First-principles data

[MACE-MPA-0 (machine-learned potential)] Al₂Ga₄As₃Sb₃ [P3m1], biaxially strained by +3% in the (0001) plane: cell volume per atom = 27.8 Å3/atom
[r2SCAN meta-GGA] GaIn₂Zn₂Ge [P1]: longest Ga bond length in the first coordination shell = 2.746 Å
[SevenNet-l3i5 (machine-learned potential)] Bi₂Ca₂SrBaO [I4mm]: E_form = -1.55 eV atom⁻¹
[r2SCAN meta-GGA] GaAgSe₂ [P4₂/m]: cell volume per atom = 31.1 Å3/atom; vs experiment: GaAgSe2 (I-42d): volume 24.42 Å³/atom (diffraction)
[HSE06 hybrid DFT] ordered Sr₀.₂₅Ca₁.₇₅Ni [P1], biaxially strained by +4.5% in the (100) plane: cell volume per atom = 32.1 Å3/atom
[MGGAC] Rb₂GeClBr₅ [I4mm], biaxially strained by +0.8% in the (001) plane: average electron effective mass = 0.53 mₑ
[DFT (PBEsol)] TaCoSi [P42/mmc]: density of states within about 0.4 eV of the Fermi energy = 0.679 states/eV per atom, ΔE relative to the F-43m configuration = 398.0 meV/atom
[DFT (PBEsol)] PbGeAs2 [P-4m2]: cell volume per atom = 28.9 Å3/atom